Computed values

crystal, symmetry, theory, result, expt.
Zn2InO2(PO4), "C2/c, No. 15", r2SCAN, nearest neighbours (P–O) 1.53 Å; nearest neighbours (Zn–O) 1.95 Å; nearest neighbours (In–O) 2.10 Å, -
ScAgAu3, Cm, r2SCAN, mean Bader basin volume (Sc) 10.3 Å³; mean Bader basin volume (Ag) 16.9 Å³; mean Bader basin volume (Au) 20.4 Å³, -
Ta2MnRu, "Fm-3m, No. 225", r2SCAN, reflectance (450 nm) 58 %; reflectance (550 nm) 57 %; reflectance (633 nm) 55 %; reflectance (650 nm) 54 %, -
CdMnH2F8, "C2/m, No. 12", r²SCAN+U+rVV10, site moments (Mn) 2.50 μB, -
MgB4O7, Cmcm, r2SCAN, theoretical least direct gap 7.80 eV, -
CmClF2, Cmcm, HSE06, theoretical least direct gap 6.50 eV; theoretical band gap with spin-orbit coupling 5.63 eV, -
La2Y, "P-3m1, No. 164", r2SCAN, shear modulus 18.8 GPa; Young's modulus 45.5 GPa; Poisson ratio 0.21; density 5.50 g/cm³; hydrostatic bulk modulus 26.4 GPa; universal anisotropy index 1.5, -
TlV4O10, "P-1, No. 2", r²SCAN+U, elastic constant (C45) -2.1 GPa; elastic constant (C46) 0.1 GPa; elastic constant (C56) 1.2 GPa, -
Zr2TiPd4As4, "Pm, No. 6", r2SCAN, shear modulus 56.6 GPa; Young's modulus 149 GPa; Poisson ratio 0.32; density 8.18 g/cm³; hydrostatic bulk modulus 135 GPa; universal anisotropy index 0.23, -
Ca2GdBiO6, "R3, No. 146", r2SCAN, theoretical band gap 2.48 eV, -
DyCoSi2, "Cmcm, No. 63", r2SCAN, volume 16.0 Å³/atom, volume = 15.94 Å³/atom (diffraction)
MgAg5, Amm2, r2SCAN, unscreened plasma energy of free electrons 7.81 eV; least unscreened plasma energy over polarisations 7.51 eV; lowest plasmon 7.26 eV; plasmonic quality −ε1/ε2 at 633 nm 4.2; sunlight absorbed by an opaque piece 11 %; daylight through a 10 nm film 43 %, -